With DD-RSH-CAM, we obtain for monoclinic Al2Si2O7 in C2/c, no. 15 a computed Eg of 9.7 eV.
With r²SCAN, we obtain for LiCaSb in Pnma a computed Eg of 1.0 eV.
Calculations on Ti4GaC3 MAX phase with r²SCAN yield a computed Eg of 0.0 eV.
Calculations on Cd3TeS2 in Fdd2 with HSE yield a computed Eg of 1.7 eV.
Calculations on Ca2Ga2O5 in Ima2 with HSE yield a computed Eg of 4.0 eV.
With r²SCAN, we obtain for orthorhombic BaZnGeSe4 in Ama2, no. 40 a computed Eg of 1.8 eV. In the lab, BaZnGeSe4 (Ama2) shows a band gap of 2.46 eV (powder).
Calculations on AgO in P21/c with r2SCANh yield a computed Eg of 0.8 eV. As measured, it has a band gap of 1.0 eV (lower end of a quoted experimental range).
Calculations on tetragonal TmBi2O4Cl in P4/mmm, no. 123 with HSE (remark: 4f levels left out) yield a computed Eg of 2.4 eV.
With HSE, we obtain for monoclinic Sr2CaWO6 a computed Eg of 4.7 eV. Experimentally, it has a band gap of 3.6 eV (powder, diffuse reflectance).
Calculations on rhombohedral potassium beryllium arsenide K4BeAs2 in R-3m, no. 166 with HSE yield a computed Eg of 1.5 eV.
With HSE, we obtain for orthorhombic potassium copper titanium selenide KCuTiSe3 in Cmcm, no. 63 a computed Eg of 0.2 eV.
With DD-r2SCANH with spin-orbit coupling, we obtain for rhombohedral HgGa4P4Se in R3m, no. 160 a computed Eg of 1.6 eV.